DFT results

As measured, Ta2S (Pbcm) has a volume of 17.35 Å³/atom (diffraction). Ta2S (space group P4/nmm, tetragonal) was studied in r2SCAN+rVV10, where its V/N equals 16.9 Å³ per atom.